Simulation summary

1. KRuO2F in No. 88: r²SCANh calculated Eg (direct) 1.42 eV, volumetric mass density 4.48 g cm⁻³
2. BaPtSn3 in No. 107: DFT (PBE) magnetic moment per atom 0.00 μ_B/atom
3. Li2PbO2 in No. 31: r2SCAN meta-GGA volumetric mass density 6.01 g cm⁻³, decomposition energy (negative if stable) 43 meV per atom, E_coh 3.98 eV per atom
4. LuY2O4Br in No. 63: HSE06 hybrid DFT formation enthalpy -3.47 eV per atom
5. Cs2SrF4 in No. 139: r²SCAN0 magnetic moment per atom 0.00 μ_B/atom
6. BaCrF4 in No. 148: the learned potential PET-OMATPES, at its own relaxed structure and not DFT's V0 (MLIP-relaxed structure) 17.40 A^3/atom, MLFF-predicted E_form after MLFF relaxation -3.468 eV per atom, MLIP energy above competing phases (MLIP-relaxed structures) 63 meV per atom
7. Nb2Re in I4/mmm: r2SCAN meta-GGA mean atomic volume 16.8 A^3/atom
8. RaBaTe4 in No. 97: r²SCAN+rVV10 formation enthalpy -1.39 eV per atom
9. Fe2MnSn in No. 63: r2SCAN meta-GGA largest atomic magnetic moment 3.44 μ_B, saturation magnetization 1.72 T, absolute spin polarisation at the Fermi level 48 %, FM stabilisation energy against the most favourable competing order 14 meV per magnetic atom [measured: Fe2MnSn (P63/mmc): saturation moment per atom = 1.468 μB (polycrystal, 10 K)]
10. Ca2HfMoO6 in No. 14: r²SCAN+U mean atomic volume 12.3 A^3/atom
11. K2ZnMn2O7 in P-421m: r²SCAN+U magnetic moment per atom 0.00 μ_B/atom
12. Ba2Co2O5 in No. 9: r²SCAN+U volumetric mass density 5.53 g cm⁻³
13. CuGaSe2 in C222: HSE06 hybrid DFT calculated band gap Eg 1.23 eV [measured: CuGaSe2 (chalcopyrite, I-42d): band gap = 1.73 eV (low temperature)]
14. PmYO3 in Cm: r2SCAN meta-GGA volumetric mass density 6.45 g cm⁻³
15. NbNiB in No. 63, compare: mixture: PBEsol against the same mixture PBEsol energy relative to the mixture of competing phases 7 meV per atom
16. TeO2 in Pca21: r2SCAN meta-GGA formation enthalpy -1.04 eV per atom [measured: TeO2 (P41212): formation enthalpy = -322.6 kJ/mol (298 K)]